DFT results

compound  space group  case  method  remark  result  lab value
FeMn2Ni  P4/mmm  on the lattice of FePt2Ni  MACE-MPA-0 (machine-learned potential)  -  bulk modulus B 56 GPa  -
ordered PdTe0.5Se1.5  #7  -3% biaxial strain parallel to (001)  rev-vdW-DF2  -  volume per atom 21.4 Å3/atom  -
CrMn22B3C3  #160  -  DFT-PBE  -  lattice parameter a 7.378 Å; lattice parameter c 18.06 Å  -
BaInO2I  #63  -  DFT-PBEsol  -  volume per atom 25.2 Å3/atom  -
HfNbNO3  P21  -1% biaxial strain in the (001) plane  DFT-PBEsol  -  volume per atom 10.9 Å3/atom  -
rocksalt zirconium carbide  #225  -  DFT-PBEsol  doubtful  volume per atom 12.7 Å3/atom  volume 12.98 Å³/atom (298 K, diffraction)
In2Ge2O7  Fd-3m  -  DFT-PBEsol  -  lattice parameter a 9.766 Å; ρ_calc 6.944 g cm⁻³; average nearest-neighbor distance 1.953 Å; minimum first-shell distance around Ge 1.893 Å; longest Ge bond length in the first coordination shell 1.893 Å  -
CoNi4Si10  R-3m  +2% uniaxial strain along [0001]  GFN1-xTB (tight binding)  -  volume per atom 14.7 Å3/atom  -
NiCu2Zn  #123  -  WC  -  D(E) averaged from about 0.2 eV below to about 0.2 eV above E_F 0.273 states/eV per atom; average Fermi velocity 6.641 10⁵ m/s  -
ordered ZnS0.75Se0.25  #156  -  PET-OMAD-S (machine-learned potential)  -  volume per atom 20.0 Å3/atom  -
AuIn2Sn2Sb  #160  under biaxial strain of +2.4% in the (0001) plane, other dimensions fixed  rev-vdW-DF2  doubtful  total energy per atom referenced to zero strain 8.225 meV/atom  -
Ti3CN2  #164  under biaxial strain of +1.5% in the (0001) plane, other dimensions fixed  GFN1-xTB (tight binding)  -  total energy per atom referenced to zero strain 7.722 meV/atom; ⟨σ_∥⟩ (tension positive) 8.016 GPa  -
Sr2TiTaO6  #123  -  SevenNet-0 (machine-learned potential)  -  E_f -3.08 eV per atom  -
barium indium tantalate  #123  -  DFT-PBE  -  bulk modulus B 136 GPa  -
cadmium oxide  #136  -  RPBE  -  calculated band-gap energy 0.00 eV  CdO (Fm-3m): optical gap 2.3 eV
NaBiS2  P-6m2  -  PET-OMAD-S (machine-learned potential)  without LO-TO splitting  maximum zone-center phonon frequency (no LO-TO splitting) 342 cm-1  -
MgNi3O4  R-3m  at 6 GPa  DFT-PBEsol  -  volume per atom 8.6 Å3/atom  -
GeSc2Se2Te2  -  atomically thin sheet  DFT-r2SCAN  doubtful  electron affinity (EA) 5.86 eV  -
SrPt5  #191  -  DFT-PBEsol  -  ρ_calc 16.07 g cm⁻³; average nearest-neighbor distance 2.748 Å; lattice parameter a 5.406 Å; lattice parameter c 4.341 Å; Sr-site bond length averaged over the 18 nearest neighbours 3.351 Å  density 16.14 g/cm³ (Cu5Ca type), a = 5.397, c = 4.364 Å (Cu5Ca type, X-ray diffraction)
Al6N5P  Cm  -  SevenNet-0 (machine-learned potential)  -  bulk modulus B 152 GPa  -
K2CaC2O6  R-3m  +3% uniaxial strain along [1-100]  DFT-PBEsol  -  lattice parameter c 17.79 Å; ρ_calc 2.606 g cm⁻³; average nearest-neighbor distance 1.664 Å; minimum first-shell distance around O 1.297 Å; longest O bond length in the first coordination shell 1.298 Å; average transverse strain -0.915 %  unstrained K2CaC2O6 (R-3m): a = 5.38, c = 18.12 Å (X-ray diffraction); unstrained K2CaC2O6 (buetschliite, R-3m): density 2.61 g/cm³
ordered Ta0.5Nb0.5C  #166  under uniaxial strain of +1% in the [11-20] direction  PET-OMat-S (machine-learned potential)  -  total energy per atom referenced to zero strain 1.352 meV/atom; uniaxial stress (+ tensile, − compressive) 3.803 GPa  -
chromium diselenide  -  atomically thin sheet, ε_yy = +4%, other strain components zero, y in-plane and ⊥ shortest lattice vector  DFT (LDA)  -  magnetic moment per atom 0.70 μ_B/atom  -
MoCo2NiSi8  #160  -  SevenNet-l3i5 (machine-learned potential)  -  elastic tensor component C44 58.48 GPa; Poisson's ratio (Voigt–Reuss–Hill average) 0.413; polycrystalline longitudinal sound velocity 6.379 km/s; shear sound speed (polycrystalline) 2.450 km/s; Debye temperature (elastic) 347.1 K  -